Calculated properties

Task: estimate the DD-RSH-CAM result for K$_{2}$TeI$_{6}$ (space group #87).
Answer: computed E$_{g}$ (direct) 3.036 eV

Task: estimate the GGA-PBEsol result for AgTi$_{7}$ (space group #225).
Answer: mean atomic volume 16.6 Å3/atom

Q: What does rigid-ion Morse (force field) give for CaSc$_{2}$O$_{4}$ (space group #62) (+3% uniaxial strain parallel to [010])?
A: The mean atomic volume is 12.0 Å3/atom.
In experiments on unstrained CaSc2O4 (Pnma), the volume is 12.20 Å³/atom (diffraction).

Q: What does M11-L give for Ti2Pt3Ni3 (space group Pmmm) (remark: doubtful: the average over energy may be far from the value at the Fermi level itself, and can even change the other way)?
A: The average DOS within approximately ±0.2 eV of the Fermi level is 0.689 states/eV per atom.

Q: What does SG4 give for CsVN2 (space group Fd-3m)?
A: The Poisson's ratio (Hill) is 0.322, the polycrystalline longitudinal elastic wave velocity v$_{l}$ is 5.896 km s⁻¹, the transverse elastic wave velocity in the polycrystal is 3.021 km s⁻¹ and the elastic Debye temperature θ$_{D}$ is 386.0 K.

Task: estimate the r2SCAN meta-GGA result for TlSe-type InGaSe2 (space group I4/mcm) (started as I4/mcm).
Answer: mean atomic volume 26.1 Å3/atom

Q: What does SG4 give for HgZrF$_{6}$ (space group #163) (remark: doubtful: it relaxed to a cell whose proportions differ from the given one's by over 8%)?
A: The effective mass of electrons is 0.91 m_0.

Q: What does r2SCAN meta-GGA give for VMn3Se6 (space group R-3) (-0.8% biaxial strain in the (0001) plane)?
A: The average DOS within approximately ±0.2 eV of the Fermi level is 0.496 states/eV per atom, the degree of spin polarisation around E$_{F}$ is 99.99 %, the largest local magnetic moment (spin contribution) is 4.096 Bohr magnetons, the ΔE vs. the undeformed cell is 0.810 meV/atom and the average in-plane normal stress (+ tensile, − compressive) is -0.760 GPa.

Q: What does WC give for Zr$_{2}$IrRu$_{3}$ (space group #166) ((0001) biaxial strain, ε = +1.5%)?
A: The computed VBM–CBM gap is 0.00 eV.

Task: estimate the SevenNet-l3i5 (machine-learned potential) result for Fe$_{6}$CoAl (space group #123).
Answer: mean atomic volume 11.5 Å3/atom

Task: estimate the SevenNet-l3i5 (machine-learned potential) result for AuInSn (space group #99) (under an applied pressure of 4 GPa).
Answer: mean atomic volume 22.6 Å3/atom

Q: What does GGA-PBEsol give for BAl$_{4}$P$_{4}$As (space group #82)?
A: The transverse elastic wave velocity in the polycrystal is 4.387 km s⁻¹ and the elastic Debye temperature θ$_{D}$ is 546.4 K.

Q: What does GGA-PBEsol give for Mn$_{4}$FeNi$_{3}$ (space group #47)?
A: The unit-cell edge length a is 2.909 Å, the b is 3.986 Å, the length of lattice vector c is 7.970 Å, the calculated density is 8.117 g/cm^3 and the mean NN distance is 2.453 Å.

Task: estimate the GGA-PBEsol result for Zn$_{4}$In$_{2}$AsPN$_{8}$ (space group #6) (remark: doubtful).
Answer: directional harmonic mean hole mass ⟨1/m$_{h}$*⟩⁻¹ 1.019 m_0

Q: What does MACE-MPA-0 (machine-learned potential) give for Cd$_{6}$HfO$_{8}$ (space group #225) (under an applied pressure of 2 GPa)?
A: The mean atomic volume is 14.2 Å3/atom.

Q: What does BEEF-vdW give for Ag$_{4}$Al$_{3}$ (space group #107)?
A: The mean atomic volume is 17.5 Å3/atom.